Calculated properties

formula; symmetry; case; theory; remark; result; expt.
dolomite calcium magnesium carbonate; -; -; PBEsol, at the ground state's structure; -; Ce(III) 5d level depth below EC (est.) 1.31 eV; -
BaNb2O6; Pbam; -; DFT-r2SCAN; -; heat of formation -3.1 eV/atom; -
orthorhombic cesium stannate; Cmcm; ion: Cu, by: interstitial, directions: 1; HSE06 (on a learned potential's structures, which DFT didn't relax again where its forces were small, with any size correction from that potential's own relaxations, and in HSE06's lattice); here with no correction for the supercell's size; copper interstitial migration energy along the most favorable pathway (HSE06) 0.93 eV; -
monoclinic lutetium molybdate; C2/c; -; DFT-r2SCAN; -; calculated Eg 3.5 eV; -
monoclinic ThHf2O6 (31-1) surface; C2/c; -; band alignment (HSE06, as a correction to r2SCAN); about 0.9 eV more on a face of like energy; barrier height for electron injection from GaN (HSE06) 1.60 eV; -
Gd2Zr2O7; Fd-3m; -; DFT-r2SCAN; -; bulk modulus B 177 GPa; bulk modulus = 174 GPa (ultrasonic pulse-echo)
beta-cadmium uranate (100) surface; -; -; DFT-r2SCAN; -; E_surf 0.4 J/m2; -
monoclinic ordered HfGa0.5Al0.5; C2/m; -; DFT-r2SCAN; -; "G-modulus 78 GPa; Young's modulus (Y) 193 GPa"; -
tetragonal strontium lanthanum aluminate; P42/nmc; ion: Cu, by: interstitial, directions: 1; r2SCAN (on a learned potential's structures, which DFT didn't relax again where its forces were small, with any size correction from that potential's own relaxations); here with no correction for the supercell's size; interstitial Cu migration barrier along the lowest-energy path 0.42 eV; -
monoclinic AgCuZnSiS4 (120) surface; P21/c; -; DFT-r2SCAN; -; IP 5.1 eV; -
inverse perovskite rubidium auride oxide; -; -; r2SCAN+rVV10; -; heat of formation -0.7 eV/atom; -
rhombohedral gallium trichloride; R-3; -; r2SCAN+rVV10; -; cell volume per atom 23 Å³/atom; GaCl3 (C2/m): volume = 29.31 Å³/atom (diffraction)
orthorhombic Be2NiAl2GeO8; Pmc21; -; r2SCAN+U; -; net magnetic moment μ 0.0 μB per atom; -
hexagonal TbZrB4; P6/mmm; -; r2SCAN+rVV10; 4f moments left out; net magnetic moment μ 0.0 μB per atom; -
tetragonal Sr6Mn2Fe2O13; P4/mmm; O self-interstitial (O_i); DFT-r2SCAN; -; "binding energy of a single interstitial O atom 1.38 eV; V(host + one O atom) − V(host) -1.1 Å³; change in total magnetic moment of the cell on adding one O atom 0.00 Bohr magnetons; magnitude of the volume change on inserting one O atom 1.1 Å³"; -
NiO(OH)2; P212121; -; r2SCAN+U; -; net magnetic moment μ 0.0 μB per atom; -
rhombohedral Nb5S8F2; R3m; -; r2SCAN+rVV10; -; calculated Eg 0.0 eV; -
rhombohedral perovskite lanthanum aluminate; -; -; DFT-HSE06; -; "calculated lowest direct bandgap 5.37 eV; calculated band gap with SOC 5.31 eV"; band gap = 5.6 eV (single crystal, optical measurement), band gap = 5.6 eV (perovskite)
orthorhombic Ti11N13; Fmmm; -; DFT-r2SCAN; -; cell volume per atom 10 Å³/atom; -
Hf2Ta6B6C5; P-6m2; -; DFT-r2SCAN; -; cell volume per atom 10 Å³/atom; -
orthorhombic BaEuWO5; Pnma; -; DFT-HSE06; -; calculated Eg 1.3 eV; -
orthorhombic NbV3C2; Imma; -; DFT-r2SCAN; -; "degree of elongation of the equilibrium particle shape 1.06; equilibrium crystal shape (ECS) flatness 1.07; Wulff area fraction of the main facet family 27 %; weighted surface energy of the Wulff shape 2.81 J/m2; nanoparticle formation energy (size 5 nm) -0.216 eV/atom; sphericity of the Wulff shape 0.96"; -
tetragonal CsSc16N16; P-42m; -; DFT-r2SCAN; -; "volumetric mass density 4.03 g/cc; energy above the lowest-energy combination of other phases 91 meV atom⁻¹; cohesive energy (E_coh) 6.32 eV/atom; N(EF) 0.08 per eV per atom"; -
trigonal Ti9C4O2; P-3c1; -; DFT-r2SCAN; the magnetic order is undecided; net magnetic moment μ 0.1 μB per atom; -
orthorhombic Na2Li2Cu6Mg2As4S13; I222; -; DFT-HSE06; -; "calculated lowest direct bandgap 2.43 eV; volumetric mass density 3.23 g/cc; energy above the lowest-energy combination of other phases 27 meV atom⁻¹"; -
triclinic Ho21Ga40Sb2 (001) surface; P-1; -; DFT-r2SCAN; -; E_surf 0.8 J/m2; -
KLiC2; Pmmn; (001) surface; DFT-r2SCAN; -; E_surf 0.2 J/m2; -
monoclinic CaScHf3N5 (301) surface; C2/m; -; DFT-r2SCAN; -; electron work function 1.8 eV; -
orthorhombic nickel tellurite (110) surface; Pnma; -; r2SCAN+U; -; E_surf 0.6 J/m2; -
tetragonal Y5Au2Bi; I4/mcm; -; r2SCAN+rVV10; -; "volumetric mass density 8.12 g/cc; energy above the lowest-energy combination of other phases 2 meV atom⁻¹; cohesive energy (E_coh) 4.79 eV/atom; N(EF) 0.85 per eV per atom"; -
Al2S3; C2/m; -; DFT-r2SCAN; -; heat of formation -1.2 eV/atom; Al2S3 (P61): formation enthalpy = -172.9 kcal/mol (298 K, combustion microbomb calorimetry)
monoclinic CsBa2Mo2ReO12; C2/c; -; DFT-r2SCAN; -; "weighted surface energy of the Wulff shape 0.24 J/m2; Wulff area fraction of the main facet family 58 %; equilibrium crystal shape (ECS) flatness 3.09; degree of elongation of the equilibrium particle shape 1.03; sphericity of the Wulff shape 0.75; nanoparticle formation energy (size 5 nm) -2.467 eV/atom"; -